DFT results

compound & symmetry & system & functional & remark & result & lab value \\
\hline
cubic AgCu3V4O12 & Im-3, No. 204 & neutral vanadium-on-Cu antisite defect, supercell size: 40 atoms & PBEsol & - & N(E) within ~0.4 eV of EF 0.384 states/eV per atom; near-EF spin polarization 42.44 %; total spin magnetic moment of the cell 3.978 Bohr magnetons; maximum local spin moment 0.676 Bohr magnetons & - \\
monoclinic ordered PbS0.625Se0.375 & Pm, No. 6 & neutral Pb-on-S antisite defect (PbS) (site 1 of 5), 32-site supercell, all Δμ = 0 relative to the elemental phases & HSE06 & doubtful: it includes the strain energy of another functional's geometry & ΔEf 3.4 eV & - \\
tetragonal CrRh2Sn & I4/mmm, No. 139 & - & PBEsol+DMFT & - & largest long-lived d-shell local moment in the paramagnetic state 3.517 Bohr magnetons; maximum instantaneous local moment of a d shell 3.751 Bohr magnetons & - \\
(010) orthorhombic Zr2VN3 surface & Immm, No. 71 & 6.7 Å slab & PBEsol & - & mean NN distance 2.124 angstrom; slab thickness between the outermost nuclei 4.614 angstrom; minimum interatomic distance 1.925 angstrom & - \\
AlInGa6Te4Se4 & P1 & - & MACE-MPA-0+D3(BJ) (machine-learned potential) & - & arithmetic mean of the Voigt and Reuss shear moduli 16.36 GPa; isotropic Young's modulus in the Voigt–Reuss–Hill (VRH) scheme 41.34 GPa; maximum zone-centre vibrational frequency of the computational cell 350.4 cm-1; InGa3Te2Se2–AlGa3Te2Se2 mixing energy (Cm endmembers as reference) 0.508 meV atom⁻¹; Poisson's ratio from the Hill-averaged bulk and shear moduli 0.263 & - \\
monoclinic CaYO4 & Cm, No. 8 & - & PBEsol & doubtful: the average over energy may be far from the value at the Fermi level itself, and can even change the other way & N(E) within ~0.4 eV of EF 0.836 states/eV per atom & - \\
monoclinic Sc5CO5 & C2/m, No. 12 & - & MACE-MPA-0 (machine-learned potential) & - & lowest zone-centre optic mode frequency (negative when imaginary) 130.6 cm-1 & - \\
monoclinic ordered Zr0.5Ti0.5Se2 & P2/m, No. 10 & Na substitutional on Ti (NaTi), x_Na = 25% & LAK & - & N(E) within ~0.4 eV of EF 0.411 states/eV per atom & - \\
Ca3PCl3 & Pm-3m & - & LAK & - & average volume per atom 26 Å^3/atom & volume 26.22 Å³/atom (diffraction) \\
(100) orthorhombic Cu2SiSeTe2 surface & Cmc2_1, No. 36 & 12.2 Å slab & HSE06 & - & calculated direct band gap 1.592 eV & - \\
AgIn2SbTe2 & Cmc21 & (010) surface, 11.8 Å film & HISS & - & valence band maximum below the vacuum level 5.4 eV & - \\
(10-11) rhombohedral Ni3Sn2 surface & R-3m, No. 166 & 17.6 Å slab & HSE06 & - & calculated band gap Eg 0.0 eV & - \\
tetragonal MgSc2Zr & P4/mmm, No. 123 & Hf substitutional on Zr (HfZr), on 1 of 8 sublattice sites & HSE06 & - & N(E) within ~0.4 eV of EF 0.747 states/eV per atom & - \\
orthorhombic Mg2PbSnSe4 & Pmm2, No. 25 & neutral vacancy on the Se sublattice (VSe) (site 3 of 4), 32-site supercell, all Δμ = 0 relative to the elemental phases & r2SCAN+SOC & doubtful: it includes the strain energy of another functional's geometry & ΔEf 2.5 eV & - \\
AgAl4 & C2/m & Si substituting for Al, 1 in 24 & r2SCAN & - & lattice parameter along the a axis 8.953 angstrom; unit cell dimension b 4.043 angstrom; lattice parameter c 6.346 angstrom; average bond length at the dopant site (12 nearest neighbors) 2.846 angstrom; change in cell volume per atom -0.350 % & - \\
(10-10) rhombohedral Pt2NiAl4 surface & R-3m, No. 166 & 4.8 Å slab & r2SCAN & - & vacuum work function 4.5 eV & - \\